First-principles data

- Ga3Mo3Ge2As in Fdd2, orthorhombic: r2SCAN+rVV10 density 8.84 g/cm³, cohesive energy 4.41 eV/atom, states at Fermi level 0.539 per eV per atom
- V4Ta4CrSr7O24 in P-42m, tetragonal: r2SCAN+U volume 12.3 Å³/atom
- TiTe2 in R-3m, rhombohedral: r2SCAN+rVV10 density 5.94 g/cm³, energy above competing phases 12 meV/atom, cohesive energy 4.13 eV/atom, states at Fermi level 0.40 per eV per atom; vs expt.: TiTe2 (P-3m1): cohesive energy = 3.84 eV per atom (heats of formation); TiTe2 (hexagonal, P-3m1): density = 6.34 g/cm³
- RhNbSi in Pnma, orthorhombic: DFT (r2SCAN) bulk modulus 239 GPa
- MgOHBr in P3m1, trigonal: DFT (r2SCAN) volume 14.3 Å³/atom
- Ag4Hg4V3O16As in Pm, monoclinic: the study of doping limits (r2SCAN, against HSE06's band edges) n-type doping limit below the conduction-band bottom 1.15 eV
- AgI in P-3m1, trigonal: HSE06+D3 energy of formation -0.27 eV/atom; vs expt.: AgI (phase not stated): formation enthalpy = -62.38 kJ/mol, or -0.3233 eV/atom (298 K)
- Sc2CSe in P63/mmc, hexagonal: DFT (r2SCAN) shear modulus 88 GPa, Young's modulus 213 GPa
- ZrAs (010) surface in Cmcm, orthorhombic: DFT (r2SCAN) surface energy 0.83 J/m2
- Al4InN5 in Cmc21, orthorhombic: HSEsol theoretical band gap 4.23 eV; vs expt.: Al0.8In0.2N (alloy, P63mc): band gap = 4.24 eV (film, along c, 300 K, spectroscopic ellipsometry)
- Ni16Nb6Ge3As4 in R-3m, rhombohedral, C_i: DFT (r2SCAN) binding energy of one added C atom -0.38 eV, volume that one added C atom takes up -0.1 Å³, change of the cell's net moment with one C atom added 0.00 μB
- GaN (110) surface in Pm-3n, cubic: DFT (r2SCAN) surface energy 1.22 J/m2
- ZnS2H2 in Fdd2, orthorhombic: DFT (r2SCAN) net moment 0.00 μB/atom
- Zr3As2 (201) surface in Pnma, orthorhombic: DFT (r2SCAN) work function 3.62 eV
- ThP2 in Pnma, orthorhombic: DFT (r2SCAN) density 7.39 g/cm³, cohesive energy 5.48 eV/atom, states at Fermi level 0.11 per eV per atom
- Mg2LaPN4 in I-42m, tetragonal: PBEsol, at the ground state's structure estimated depth of Ce³⁺'s 5d level below the conduction band 0.39 eV
- In2BeS4 in I-4, tetragonal, Cd_In: the study of a defect (r2SCAN+rVV10, along one configuration coordinate) room-temperature width of the acceptor's emission band 0.38 eV, defect's Huang-Rhys factor 13.8
- Os7Zr4Ge6 (111) surface in Im-3m, cubic: RPBE (remark: on (111), nearest to Os) barrier to splitting gaseous N2 in RPBE 0.81 eV, transition-state energy for splitting N2 in RPBE 0.81 eV
- Sn2CoLi3O8 in P-1, triclinic: DFT (r2SCAN) density 4.83 g/cm³, energy above competing phases 134 meV/atom, cohesive energy 4.42 eV/atom
- AlCo4Mn3 (100) surface in I4/mmm, tetragonal: DFT (r2SCAN) work function 4.54 eV
- LiAlGeTe4 in I-4: r2SCAN+rVV10 net moment 0.00 μB/atom
- Bi2Ta4Hf2Na in Pmmm, orthorhombic: DFT (r2SCAN) density 11.78 g/cm³, energy above competing phases 184 meV/atom, cohesive energy 5.57 eV/atom, states at Fermi level 0.85 per eV per atom
- InTa8Te in P4/nmm, tetragonal: r2SCAN+rVV10 energy of formation -0.07 eV/atom
- HfNiLa2O6 in P21/c, monoclinic: DFT (r2SCAN) largest atomic moment 1.66 μB, magnetisation 0.00 T, lead of parallel spins over the best other order -6 meV per magnetic atom
- SrHPO4 in P212121, orthorhombic: hybrid DFT (HSE06) complexity factor of the electrons in HSE06 1, electron mass in HSE06, in the lightest direction 0.48 mₑ, electron mass in HSE06, in the heaviest direction 0.50 mₑ, least vertical distance from the electrons' band to the next, near its edge, in HSE06 1.69 eV, assured complexity factor of the electrons in HSE06 1, assured density-of-states mass of the electrons in HSE06 0.48 mₑ
- Co2CuAl in I4/mmm: DFT (r2SCAN) theoretical band gap 0.00 eV
- HfMnLi2O4 (001) surface in P4122, tetragonal: r2SCAN+U surface energy 0.95 J/m2
- HfCa2O4 in Pmc21, orthorhombic: DFT (r2SCAN) density 5.55 g/cm³, cohesive energy 6.60 eV/atom
- Nd5LiS8 in I-4, tetragonal, H_i: the study of a defect in HSE06 (with r2SCAN's lattice and size correction) (remark: 4f levels left out) defect's acceptor level by HSE06, above the valence-band top 2.13 eV, defect's deepest level by HSE06, from the nearer band edge 0.59 eV, interstitial hydrogen's donor level below the conduction-band bottom, by HSE06 0.59 eV, formation energy of interstitial H⁺ at the valence-band top, from H2 gas, by HSE06 -0.40 eV
- CuBe2P2N5 in Cmc21: DFT (r2SCAN) bulk modulus 227 GPa
- two-layer pseudowollastonite (CaSiO3), (10-1) surface plane: DFT (r2SCAN) surface energy 0.78 J/m2
- NbHf2YC2N2 in R-3m, rhombohedral: DFT (r2SCAN) shear modulus 179 GPa, Young's modulus 431 GPa